In5Al2N7 in C2, biaxial ε_∥ = +1.6%, (001) plane by PET-OMat-S (machine-learned potential) → V/N 15 Å³ per atom
Ta3VS10 in Pmm2, under 3 GPa by MACE-MPA-0 (machine-learned potential) → V/N 21 Å³ per atom
SnSiO4 in Pc, biaxial ε_∥ = -2%, (001) plane by TPSS → V/N 16 Å³ per atom
In2Al2GaP5 in C2 by GFN1-xTB (tight binding) → V/N 23 Å³ per atom
InTaCSn in P3m1, under 0.5 GPa by DFT-PBE → V/N 20 Å³ per atom
LaAgSe2 in P212121 by DFT (r2SCAN) → V/N 28 Å³ per atom
Cr3AlB4 in Pmmm, +3% uniaxial strain along [010] by DFT-PBEsol → V/N 9 Å³ per atom; vs expt.: unstrained Cr3AlB4 (Pmmm): volume 8.83 Å³/atom (diffraction)
cristobalite-type boron phosphate in I-4, -1.5% strain applied along the [110] axis by DFT (r2SCAN) → V/N 10 Å³ per atom; vs expt.: unstrained BPO4 (I-4): volume 10.38 Å³/atom (diffraction)
YbScSi2 in Amm2 by MACE-MPA-0 (machine-learned potential) → V/N 20 Å³ per atom
Ta5NbC2N4 in Cm by DFT-PBE → V/N 12 Å³ per atom
Sm4FeIn in F-43m by DFT-PBE → V/N 27 Å³ per atom
AlB5N6 in Amm2 by PBE+D3(BJ) → V/N 10 Å³ per atom
CuCr2S2Te2 in Cm by MACE-MPA-0 (machine-learned potential) → V/N 21 Å³ per atom
Nd2Cr4Si5 in Ibam by DFT-PBE → V/N 16 Å³ per atom
Sn2Ge3SSe4 in Cm, biaxial ε_∥ = -1%, (001) plane by DFT-PBEsol → V/N 23 Å³ per atom
TiWC in P3m1 by SevenNet-0 (machine-learned potential) → V/N 13 Å³ per atom